Formula, Symmetry, System, Method, Remark, Result, experiment
BaSe3 (barium triselenide), "P-42_1m, #113", -, ωB97X, -, theoretical energy band gap 6.64 eV, "band gap = 1.6 eV (powder, optical absorption edge)"
Be3CdSe2Te2, R3m, -, HSE06, -, theoretical energy band gap 2.48 eV, -
MoSiGe, "P3_212, #153", at a pressure of 3 GPa, optB88-vdW, -, volume per atom 14.5 Å³ per atom, -
PdV5, "Cmmm, #65", at a pressure of 3 GPa, MS-PBEl, -, volume per atom 13.3 Å³ per atom, -
Zn4SnSe5, "Imm2, #44", "biaxial ε_∥ = -0.5%, (001) plane", r²SCAN, -, unit cell dimension a 4.012 Å; b lattice parameter 21.61 Å; c 5.777 Å; crystallographic density D_x 5.139 g/cm³; mean nearest-neighbor separation 2.489 Å; minimum distance from Zn to its nearest neighbors 2.429 Å, -
Pt2S3Te, P3m1, -, rev-vdW-DF2, without LO-TO splitting, highest-frequency Γ mode without LO–TO splitting 328 1/cm, -
Au2TiMgSi2, "P-6m2, #187", -, PBEsol, -, polycrystalline transverse sound velocity 2.675 km/s; Debye temperature from elastic constants 349.1 K, -
PbRhHfLi, "F-43m, #216", -, DD-r2SCANH, -, theoretical min. direct gap 1.953 eV, -
Pt2TaSSe5, "P3m1, #156", "biaxial ε_∥ = +1.6%, (0001) plane", HSE06+D3(BJ), -, N(E) within ~0.2 eV of E_F 0.236 states/eV per atom; elastic strain energy 6.134 meV atom⁻¹; mean biaxial stress (tension positive) 3.077 GPa, -
ZnFeY2C, "P4/mmm, #123", -, r²SCAN, -, N(E) within ~0.2 eV of E_F 0.395 states/eV per atom, -
HfTiGe2Si2, C2, -, HSE06, doubtful: it includes the strain energy of another functional's geometry, heat of formation -0.45 eV atom⁻¹, -
GeRu2O6, "P-31m, #162", -, SevenNet-l3i5 (machine-learned potential), without LO-TO splitting, highest-frequency Γ mode without LO–TO splitting 710 1/cm, -
SnPb4STe4, "R-3m, #166", -, PBEsol, -, volume per atom 31.3 Å³ per atom, -
Fe3N, P6322, -, rMS-RPBEl, -, N(E) within ~0.2 eV of E_F 0.632 states/eV per atom; degree of spin polarisation around E_F -45.75 %; largest single-site spin moment (m_max) 2.253 Bohr magnetons, "ordered moment = 2 μB (powder, for Fe, SQUID magnetometry)"
PbTi2Zr2As, "I4mm, #107", -, r²SCAN, -, N(E) within ~0.2 eV of E_F 0.738 states/eV per atom, -
CdTa2O6 (cadmium metatantalate), "Imm2, #44", -, PBEsol, -, heat of formation -2.50 eV atom⁻¹, -